PBEsol with spin–orbit coupling predicts that YGaI [No. 164] has an electron phonon coupling lambda of 0.18, a three lowest branches share of lambda of 10 %, a superconducting temperature of 0.00 K, a superconducting temperature anisotropic of 0.00 K, a Sommerfeld coefficient with phonon enhancement of 2.5 mJ/(K² mol of formula units) and a states of both spins at Fermi level of 0.29 per eV per atom. r2SCAN+U gives AgCr(SO₄)₂ [No. 12] a mean on site force constant (Ag) of 42 N/m, a mean on site force constant (Cr) of 362 N/m, a mean on site force constant (S) of 1198 N/m and a mean on site force constant (O) of 370 N/m. r2SCAN predicts that ordered Mg₀.₅Zn₀.₅S [No. 8] (at a temperature of 300 K) has a lattice thermal conductivity of 14 W/(m K), an isotopically pure lattice thermal conductivity of 14 W/(m K), a lattice thermal conductivity in 100 nm grains of 6.4 W/(m K), a lattice thermal diffusivity of 7.8 mm²/s, an isochoric heat capacity of 1.75 MJ/(m³ K) and a heat capacity weighted anharmonic linewidth percent of frequency of 1.1. r2SCAN predicts that wurtzite-stannite Cu₂ZnSnS₄ has a highest phonon frequency of 362 cm-1, a highest longitudinal phonon frequency at gamma of 362 cm-1, a mean phonon frequency of 198 cm-1, a Debye temperature of the mean phonon frequency of 379 K, a widest phonon gap of 71 cm-1 and a zero point energy of 36.8 meV/atom. When Cu2ZnSnS4 (I-4) is measured, the Debye temperature is 302 K (single crystal, calorimetric, heat capacity below 7 K). PBEsol with spin–orbit coupling predicts that ordered Hf₀.₅Zr₀.₅Al₂ [No. 216] has a superconducting temperature at other mu star (0.10) of 0.00 K and a superconducting temperature at other mu star (0.16) of 0.00 K. r2SCAN+rVV10 gives Ca₅GeBr₁₂ [No. 12] (at a temperature of 300 K) a median speed (heat carriers along the best direction) of 1.5 km/s and a median lifetime (heat carriers along the best direction) of 7.1 ps. r2SCAN with spin–orbit coupling gives hole transport in Ag₃AsSe₄ [No. 121] (remark: The undoped crystal's own electrons and holes change the coefficient by 10 μV/K or more up to 10¹⁹ per cm³ at 300 K, up to 10²⁰ at 600 K and up to 10²⁰ at 900 K, and the second set's often at heavier doping and lower temperature too. Those values, of which some even have their sign reversed, hang on the gap, and on giving electrons and holes the same relaxation time. r2SCAN usually makes a gap too narrow. HSE06 gives these bands a gap of 0.56 eV) a highest power factor over relaxation time (300 K) of 26 ×10¹⁰ W/(m K² s), a highest power factor over relaxation time (600 K) of 61 ×10¹⁰ W/(m K² s) and a highest power factor over relaxation time (900 K) of 77 ×10¹⁰ W/(m K² s). r2SCAN gives SrPdP [P63/mmc] a plasma energy of 4.8 eV, a root mean square Fermi speed of 0.66 ×10⁶ m/s, a states of both spins at Fermi level of 0.45 per eV per atom, an electron phonon coupling lambda of 0.47, a transport electron phonon coupling of 0.55 and a phonon energy below which half of the transport coupling lies of 13 meV.